Calculated properties

W2PtAg (space group Amm2) / r2SCAN+SOC / density of states within about 0.2 eV of the Fermi energy 0.801 states/eV per atom
rhombohedral Na₂CaSnCl₆ (space group R3) / DFT-PBEsol / θD from the mean sound velocity 206.9 K
monoclinic PbNb₂O₆ (space group C2/m), -1.5% biaxial strain in the (001) plane / MACE-MPA-0 (machine-learned potential) / mean atomic volume 15.3 Å3/atom [experimental value: unstrained PbNb2O6 (R3m): volume = 13.62 Å³/atom (diffraction)]
CdCN2 (space group R-3m), -0.75% uniaxial strain along [1-100] / PET-OMat-S (machine-learned potential) / mean atomic volume 13.7 Å3/atom [experimental value: unstrained CdCN2 (R-3m): volume = 13.10 Å³/atom (diffraction)]
SrReF6 (space group R-3) / SevenNet-0+D3(BJ) (machine-learned potential) (remark: doubtful: it relaxed to a cell whose proportions differ from the given one's by over 8%) / lowest zone-center optical phonon frequency (negative if imaginary) 73.75 cm-1
rhombohedral Ge₂Si₃C₂ (space group R3m), at 4 GPa / DFT (LDA) / density of states within about 0.4 eV of the Fermi energy 0.148 states/eV per atom
Cs2Pb2I4ClBr (space group Amm2) / DFT-r2SCAN / average bond length from I to its 2 closest atoms 3.197 Å
rhombohedral VGaF₆ (space group R3̄), +1.5% biaxial strain in the (0001) plane / SevenNet-l3i5 (machine-learned potential) / strain energy 0.755 meV atom⁻¹ / average in-plane stress (tensile positive) 0.618 GPa
CsScS2 (space group P63/mmc) / DFT (LDA) / static dielectric constant 14.8
monoclinic InAlB₂N₄ (space group Pm) / DFT-PBEsol / static dielectric constant 14.1
tetragonal RbFeSe₂ (space group I4̄m2) / SevenNet-0 (machine-learned potential) (remark: not the ground state) / lowest zone-center optical phonon frequency (negative if imaginary) 60.85 cm-1
orthorhombic PbGe₂Si₂ (space group Imm2) / DFT-PBEsol / lowest zone-center optical phonon frequency (negative if imaginary) 32.18 cm-1